Computed values

Crystal & Symmetry & Case & Theory & Remark & Volume per atom [Å3/atom] & measured \\
\hline
Cs2InSb & P21/m, #11 & - & AM05 & - & 48.2 & - \\
BaAuP & I-4m2, #119 & - & r²SCAN & - & 25.8 & - \\
Ag2SnSe2Te & Cmc21, #36 & at 1.5 GPa & PBEsol & - & 27.8 & - \\
LuAgSi & P-62m, #189 & - & PBEsol & - & 18.4 & - \\
B2 PdAl & Pm-3m & +0.8% biaxial strain in the (001) plane & MS-PBEl & doubtful: the k-mesh, or the interpolation on it, may be too coarse & 14.3 & - \\
C5H3I2N & Fmm2, #42 & - & r²SCAN+D3(BJ) & - & 16.1 & volume = 16.30 Å³/atom (148 K, diffraction) \\
HfTi2VO8 & C222, #21 & +0.8% biaxial strain in the (100) plane & PET-OMat-S (machine-learned potential) & - & 12.4 & - \\
SnPtSSe3 & Pm, #6 & - & rVV10 & - & 23.4 & - \\
Sc5OsPd4 & P4/mmm, #123 & - & PBEsol & - & 17.1 & - \\
MoP2 & Cmc21 & at 3 GPa & LDA & - & 14.1 & - \\
Hf2Mn3Fe & R-3m, #166 & - & PBEsol & - & 13.6 & - \\
Ir3In4 & R-3m, #166 & - & HSE06 & - & 18.4 & - \\
Ti4AlSnC2 & P-6m2, #187 & - & PET-OMat-S (machine-learned potential) & - & 14.5 & - \\
Li2BeSnSe4 & I-4, #82 & at 1.5 GPa & PET-MAD-S 1.6 (machine-learned potential) & - & 22.4 & - \\
ordered Cd2Sn0.5Si0.5O4 & P2/m, #10 & - & HSE06 & - & 11.9 & - \\
PuAl3 & Pm-3m & - & LDA & not the ground state & 18.3 & - \\